DFT-PBEsol gives VIrCo (No. 194) (-1.5% isotropic strain within the (0001) plane) (remark: without LO-TO splitting) a highest-frequency Γ mode without LO–TO splitting of 330 1/cm.
DFT-HSE06 predicts that Pd2AuZn3 (P4/mmm) (+1.5% biaxial strain in the (001) plane, other dimensions held) has a wavenumber of the lowest-lying optical phonon at the Brillouin zone centre (negative if imaginary) of 54.34 1/cm.
MACE-MPA-0 (machine-learned potential) gives La2Co2RhNi (No. 12) an isotropic aggregate VS of 1.637 km s⁻¹ and a Debye characteristic temperature from elastic data of 213.5 K.
SevenNet-0 (machine-learned potential) predicts that Li2InRhO4 (No. 10) has a wavenumber of the lowest-lying optical phonon at the Brillouin zone centre (negative if imaginary) of 83.19 1/cm.
WC predicts that indium arsenide (InAs) (No. 136) has a theoretical bandgap energy of 0.00 eV. Measurements on InAs (F-43m) find a band gap of 0.35 eV (298 K).
DFT-PBEsol gives Cs2PdH4 (No. 136) (remark: without LO-TO splitting) a highest-frequency Γ mode without LO–TO splitting of 1866 1/cm.
AM05 gives RbLaAu2Br6 (R3) (remark: doubtful: it includes the strain energy of another functional's geometry) an E_form of -1.05 eV/atom.
DFT-r2SCAN gives Zn4Ag4Ge (No. 139) a wavenumber of the lowest-lying optical phonon at the Brillouin zone centre (negative if imaginary) of 51.89 1/cm.
DFT (LDA) predicts that Ge5Sb3 (No. 221) has a density of electronic states g(E) within roughly 0.4 eV on either side of the Fermi level of 0.504 states/eV per atom.
DFT-PBEsol predicts that Na2LaBiTeS3 (Pm) (+1% uniaxial strain along [001]) has a static dielectric constant κ of 24.4.
PET-OMat-S (machine-learned potential) predicts that HfIrCu4 (F-43m) (remark: without LO-TO splitting) has a highest-frequency Γ mode without LO–TO splitting of 357 1/cm.
optB88-vdW gives zinc-blende boron phosphide (No. 216) a cell volume per atom of 12.0 A^3/atom. In the lab, it shows a volume of 11.77 Å³/atom (diffraction).
SevenNet-l3i5 (machine-learned potential) gives ScHfIr2 (P4/mmm) an E_form of -1.02 eV/atom.
PET-OMAD-S (machine-learned potential) gives HfSiC2 (No. 26) (-1.2% isotropic strain within the (001) plane) a cell volume per atom of 12.3 A^3/atom.
rev-vdW-DF2 gives infinite-layer CaCuO2 a cell volume per atom of 12.0 A^3/atom.
DFT-PBEsol predicts that ordered MgS0.5Te0.5 (No. 156) (ε_[0001] = -1%, uniaxial) has a wavenumber of the lowest-lying optical phonon at the Brillouin zone centre (negative if imaginary) of 27.78 1/cm.
DFT-r2SCAN predicts that Pb2Zn2S3Se (R-3m) has a cell volume per atom of 21.6 A^3/atom.
DFT-r2SCAN gives LiHClBr (No. 8) a cell volume per atom of 22.7 A^3/atom.
DFT-PBEsol gives Zn3SSe2 (No. 119) (remark: without LO-TO splitting) a highest-frequency Γ mode without LO–TO splitting of 295 1/cm.
HSE12s predicts that TiPtSSe3 (No. 6) has a theoretical bandgap energy of 0.54 eV.
optB86b-vdW gives Pd5Pb (No. 12) a density of electronic states g(E) within roughly 0.2 eV on either side of the Fermi level of 0.690 states/eV per atom.
optPBE-vdW gives silicon ditelluride (SiTe2) (No. 72) a maximum zone-centre vibrational frequency of the computational cell of 390.6 1/cm.
HISS predicts that ordered BeTe0.75Se0.25 (No. 38) (+1% isotropic strain within the (010) plane) (remark: without LO-TO splitting) has a highest-frequency Γ mode without LO–TO splitting of 535 1/cm.
HSE06+D3 gives Sc2CF2 (R-3m) (+2.25% biaxial strain in the (0001) plane) a wavenumber of the lowest-lying optical phonon at the Brillouin zone centre (negative if imaginary) of 170.6 1/cm.
DFT-HSE06 gives ordered SnS0.4Se0.6 (No. 166) a cell volume per atom of 26.1 A^3/atom.
AM05 gives KScHf2O6 (No. 44) an effective mass of electrons of 1.58 m_e.
DFT-PBEsol predicts that CaLaPdCu (No. 216) has a density of electronic states g(E) within roughly 0.2 eV on either side of the Fermi level of 0.646 states/eV per atom, a mean Fermi speed of 4.967 10⁵ m/s, an isotropic shear modulus μ (Hill approximation) of 24.77 GPa, a Young's modulus (Voigt–Reuss–Hill average) of 65.75 GPa, an elastic tensor component C11 of 95.54 GPa and an elastic tensor component C12 of 47.53 GPa.
DFT-r2SCAN predicts that CuAgZnSiSTe3 (No. 1) has a wavenumber of the lowest-lying optical phonon at the Brillouin zone centre (negative if imaginary) of 44.22 1/cm.
rSCAN gives NbTa2Mo (No. 216) (lattice parameters set to NbW2Mo values) (remark: doubtful) a mean Fermi speed of 6.436 10⁵ m/s.
DFT (LDA) gives ordered Co2Ge0.5Si0.5 (No. 123) (lattice parameters set to Pt4GeSi values) a density of electronic states g(E) within roughly 0.2 eV on either side of the Fermi level of 1.893 states/eV per atom, a spin polarisation near the Fermi level of -70.72 % and a highest spin magnetic moment among all atomic sites of 0.793 μ_B.
DFT-PBEsol predicts that In4BiSb2Se (No. 121) (+1% isotropic strain within the (100) plane) has a theoretical bandgap energy of 0.00 eV.
DFT-r2SCAN predicts that MgPdZn2 (No. 123) has a cell volume per atom of 14.9 A^3/atom.